Computed values

Formula; Space group; System; Method; Remark; Volume [Å³ per atom]; experiment
HfTi3O8; Cm, No. 8; -; r²SCAN; -; 12.1; -
C5H7N11O6; P-1, No. 2; under 3 GPa; r2SCAN+D3(BJ); -; 8.6; C5H7N11O6 (P-1) at ambient pressure: volume = 9.97 Å³/atom (150 K, diffraction)
ZrO2; Pca21; -; SevenNet-l3i5 (machine-learned potential); -; 11.8; volume = 11.28 Å³/atom (diffraction)
BaPbSn2O6; Pmm2, No. 25; -; PBEsol; -; 13.9; -
Ti4B2SnPb; P2/m, No. 10; -; r²SCAN; -; 16.4; -
Na3ScCl6; R-3, No. 148; -; PET-OMAD-S+D3(BJ) (machine-learned potential); -; 23.5; -
SrPdS2O; Cmcm, No. 63; -; PBEsol; -; 18.1; -
Kr; Fm-3m, No. 225; under 2 GPa; r2SCAN+D3(BJ); -; 35.5; -
Ca4NiS6; R-3c; -; r²SCAN; -; 21.0; -
Cu4ScInAl2S4Se4; C2; -2% biaxial strain in the (100) plane; r²SCAN; -; 20.8; -
AlInSi2O6; P312, No. 149; -; MACE-MPA-0+D3(BJ) (machine-learned potential); -; 13.5; -
HfZrTiTe6; Cm, No. 8; +1% strain applied along the [010] axis; r2SCAN+D3(BJ); -; 29.7; -
Ta2W3; R-3m; -4.5% uniaxial strain along [0001]; PBEsol; -; 16.0; -
Ti4O5; I4/m, No. 87; +2% strain applied along the [001] axis; HSE06; -; 10.0; -
NbCo3; I4/mmm; at 1.5 GPa; MACE-MPA-0 (machine-learned potential); -; 12.3; -
SC16 GaAs; Pa-3; -1.5% uniaxial strain along [111]; CAM-B3LYP; -; 21.0; unstrained GaAs (F-43m): volume = 22.59 Å³/atom (diffraction)
Hf4CrC2N3; I4mm; -; HSE06; "not the ground state; doubtful"; 11.5; -
HfZrO2Se2; Pmm2, No. 25; under 6 GPa; rSCAN; -; 18.8; -
Ir2CoPdSi2; P3m1, No. 156; -3% (0001) biaxial strain; PET-OMat-S (machine-learned potential); -; 13.2; -
MgMn3Te4; P-43m, No. 215; -; r²SCAN; not the ground state; 32.8; -
AlGa; R-3m; -1% biaxial strain in the (0001) plane; HSE06; doubtful: the k-mesh, or the interpolation on it, may be too coarse; 16.9; -
L10 NiPt; P4/mmm, No. 123; -; PBEsol; -; 12.8; -
SrHg4Ge3; P4/mmm, No. 123; -; HSE06; -; 24.6; -
Pb2SnTiO6; Fm-3m, No. 225; -; r²SCAN; -; 12.9; -
GaAl5N5Sb; P3m1, No. 156; +0.75% (0001) biaxial strain; r2SCAN+rVV10; -; 13.2; -
hexagonal MgB2; -; -; PET-OMAD-S (machine-learned potential); -; 9.5; volume = 9.68 Å³/atom (diffraction)
Ta2V3W; R-3m, No. 166; +1% (11-20) biaxial strain; PET-OMAD-S (machine-learned potential); -; 15.3; -
HfRhPdZn; I-4m2, No. 119; -; r²SCAN; -; 15.4; -
Te2AsPCl2; Cm, No. 8; -; rVV10; -; 26.6; -
Pb5CdSeTe5; P3m1, No. 156; -; PET-OMAD-S (machine-learned potential); -; 31.4; -
TaMn4Al3; P4/mmm, No. 123; -; PBEsol; -; 12.8; -
TaNb4Ru5; P2/m, No. 10; +1.6% strain applied along the [001] axis; PET-OMat-S (machine-learned potential); -; 16.2; -